Computed values

[PBEsol+D3(BJ)] orthorhombic LiC (space group Immm, orthorhombic), (010) plane strained biaxially by +3%: average volume per atom = 12 Å^3/atom; vs measured: unstrained LiC (Immm): volume 11.99 Å³/atom (diffraction)
[PBE+U] rhombohedral SrCoV₃O₈ (space group R3̄m, rhombohedral): length of lattice vector a = 5.931 angstrom, unit-cell parameter c = 18.30 angstrom
[DFT (PBE)] orthorhombic WSnS₂Te₂ (space group Imm2, orthorhombic), (100) plane strained biaxially by +1%: density of electronic states g(E) within roughly 0.4 eV on either side of the Fermi level = 0.436 states/eV per atom
[GW (G0W0 from PBE)] tetragonal scandium tantalate (space group P4̄m2, tetragonal): theoretical E_g = 4.0 eV
[PET-OMAD-S (machine-learned potential)] CsCl-type cesium bromide, (110) plane strained biaxially by -2.4%: average volume per atom = 37 Å^3/atom
[HSE06@PBE] zinc-blende cadmium sulphide: theoretical lowest direct bandgap = 2.026 eV; vs measured: band gap 2.4 eV (sphalerite)
[RPBE] Ta2WMoC4 (space group Amm2) (remark: doubtful: it includes the strain energy of another functional's geometry): E_f = -0.2 eV per atom
[DFT (PBE)] rhombohedral ordered LiTa₀.₅Nb₀.₅S₃ (space group R3, rhombohedral), (0001) plane strained biaxially by -2%: length of lattice vector a = 6.188 angstrom, unit-cell parameter c = 17.18 angstrom, density = 4.198 g/cm³, mean nearest-neighbor separation = 2.359 angstrom, shortest Ta–neighbor distance in the first coordination shell = 2.324 angstrom, longest Ta–neighbour distance in the first coordination sphere = 2.598 angstrom
[r2SCAN meta-GGA] orthorhombic ordered TiSi₀.₅Ge₀.₅ (space group Pmmm, orthorhombic), 10 GPa: average volume per atom = 14 Å^3/atom
[PET-OMat-S (machine-learned potential)] CdZnSSe (space group P3m1), -2.25% biaxial strain in the (0001) plane: average volume per atom = 24 Å^3/atom
[r2SCAN meta-GGA] cubic perovskite strontium ferrate(IV): density of electronic states g(E) within roughly 0.2 eV on either side of the Fermi level = 0.162 states/eV per atom, spin polarization near E_F = 17.91 %, maximum local spin moment = 3.362 μ_B; vs measured: ordered moment 2.7 μB (perovskite, for Fe, 77 K, helical spin structure)
[DFT (PBEsol)] orthorhombic W₂TeO₉ (space group Cmmm, orthorhombic): length of lattice vector a = 7.395 angstrom, lattice parameter b = 12.69 angstrom, unit-cell parameter c = 3.804 angstrom, density = 5.948 g/cm³, mean nearest-neighbor separation = 1.903 angstrom, shortest O–neighbor distance in the first coordination shell = 1.902 angstrom
[DFT (PBE)] rock-salt zirconium monoarsenide (remark: without LO-TO splitting): highest optical phonon frequency at Γ = 227 cm^-1
[r2SCAN meta-GGA] tetragonal PtCoNiAl (space group P4mm, tetragonal), constrained to the TiCoNiAl lattice: total magnetic moment per atom = 0.5 Bohr magnetons per atom
[PET-OMAD-S (machine-learned potential)] hexagonal ordered W₀.₃₇₅Mo₀.₆₂₅N (space group P6̄m2, hexagonal), -0.75% axial strain in the [0001] direction: average volume per atom = 10 Å^3/atom
[r2SCAN meta-GGA] monoclinic ordered CdTe₀.₅Se₀.₅ (space group Cm, monoclinic), +1.5% axial strain in the [010] direction: average volume per atom = 32 Å^3/atom